Computed values

At the DFT (LDA) level, RbCuAg2TeSe [Cm] shows a longitudinal sound velocity v_l (polycrystalline) of 2.515 km/s, a S-wave velocity of the polycrystalline material of 1.425 km/s and a Debye temperature Θ_D from the average sound velocity of 154.2 K. At the DFT-PBEsol level, tetragonal Ni5PtRh2 [I4/mmm] shows a mean atomic volume of 11.9 A^3/atom. According to DFT-HSE06, orthorhombic Rb4AuI3 [Cmmm] (P = 4 GPa) has a calculated band gap E_g of 3.99 eV. According to DFT-r2SCAN, rhombohedral Ba2PBr [R-3m] has a mean atomic volume of 37.6 A^3/atom. At the r²SCAN+rVV10 level, trigonal Ti4STe7 [P3m1] shows a G_VRH of 17.31 GPa, a Young's modulus (Voigt–Reuss–Hill average) of 44.21 GPa, an elastic constant C11 of 96.37 GPa, an elastic constant C12 of 31.21 GPa, an elastic constant C13 of 15.30 GPa and an elastic constant C33 of 31.66 GPa. According to PET-OMAD-S (machine-learned potential), hexagonal HfSi [P6_3/mmc] has a mean atomic volume of 23.3 A^3/atom. Experiment gives HfSi (Pnma) a volume of 16.97 Å³/atom (diffraction). At the DFT-PBEsol level, cubic Sn5Si3 [P-43m] shows a ΔH_f of 0.13 eV atom⁻¹. According to SevenNet-l3i5 (machine-learned potential), tetragonal MgZn4SSe4 [I-4m2] (-2% [001] uniaxial strain) (remark: without LO-TO splitting) has an ω_max(Γ) of 316 1/cm.